Calculated properties

Compound, Space group, Method, Result, expt.
tetragonal FeGe3La, "I4mm, tetragonal", r²SCAN, max. atomic moment 1.70 μB; μ_0M 0.14 T; absolute DOS spin polarization at E_F 7 %; energy advantage of parallel spin alignment over the best alternative arrangement 49 meV per magnetic atom, -
hexagonal InTe (indium monotelluride), "P63/mmc, hexagonal", HSE06, calculated smallest valence-to-conduction band separation at the same k-point 1.26 eV; ρ_calc 5.21 g/cm³, "InTe (P63/mmc): band gap = 1.8 eV (film, 2 layers, scanning tunnelling spectroscopy); InTe (tetragonal, I4/mcm): density = 6.29 g/cm³"
rhombohedral Al3ZnZr2, "R-3m, rhombohedral", r²SCAN, r2SCAN electron-phonon resistivity at 300 K in the lowest-resistivity direction 21.39 uOhm cm, -
hexagonal C2InSTi4, "P-6m2, hexagonal", r²SCAN, "r2SCAN electron-phonon resistivity at 300 K in the lowest-resistivity direction 14.06 uOhm cm; r2SCAN electrical resistivity anisotropy ratio (max/min) 2.47; phonon-limited resistivity at 77 K from the Ziman formula (r2SCAN) 1.41 uOhm cm; r2SCAN relative temperature coefficient of the electron-phonon resistivity, d(ln ρ)/dT, at 300 K 0.44 % per K; electron transport lifetime τ_tr at 300 K (Drude model, r2SCAN) 33.6 fs; Drude plasma frequency calculated with r2SCAN 2.88 eV", -